Simulation summary

compound, symmetry, functional, result, lab value
cubic Ba2RuNbO6, #225, r²SCAN, average spin moment per Ru atom including induced moments 1 μB, -
SrPd3Sb2, C2/m, r²SCAN, mean Bader charge on strontium atoms 1.42 e; mean Bader charge on palladium atoms -0.46 e; mean Bader charge on antimony atoms -0.02 e, -
cubic CuTi2Se4, #227, r²SCAN, g(EF) 0.47 per eV per atom, -
FePd3O6, Cmmm, r2SCAN+U shifted to the HSE06 gap, calculated E_onset − Eg 0.11 eV; photon energy hν at the 10 per micron onset of direct absorption 1.30 eV; direct contribution to the absorption coefficient at 589 nm 33 per μm; η_max of an ideal 0.5 μm thick solar cell (direct transitions only) 17.3 %, -
cubic Sr2ZnMoO6, -, HSE06, calculated minimum direct band gap 3.68 eV; calculated SOC-corrected band gap 3.51 eV, "Sr2ZnMoO6 (I4/m): band gap 2.7 eV (powder, diffuse reflectance)"
monoclinic ordered K0.5Na1.5CuAs, #6, r²SCAN, mean atomic volume 22.6 Å³ per atom, -
tetragonal LaMgB12, #123, r²SCAN, K0 167 GPa, -
rhombohedral Li2Au4AlSn, #166, r²SCAN, mean Bader charge on lithium atoms 0.87 e; mean Bader charge on gold atoms -1.06 e; mean Bader charge on aluminum atoms 1.94 e; mean Bader charge on tin atoms 0.54 e, -
SrPdCd2, Cmcm, r²SCAN, average volume of strontium atoms by Bader partitioning 19.9 Å3; average volume of palladium atoms by Bader partitioning 24.5 Å3; average volume of cadmium atoms by Bader partitioning 26.0 Å3, -
tetragonal Li2TlNbS4, #121, r²SCAN, absolute value of eQV_zz/h at the sulfur nucleus 0.989 MHz; position of the highest-frequency peak in the sulfur NQR spectrum 0.564 MHz, -
CaGe3S4, Cmcm, r²SCAN, convex hull distance ΔE_hull 122 meV atom⁻¹; cohesive energy Ec 3.92 eV atom⁻¹; D_calc 3.62 g/cm³, -
trigonal ZnGeTeO6, #163, r²SCAN, in-plane (ab) electron effective mass 0.28 mₑ; electron effective mass along c 0.34 mₑ, -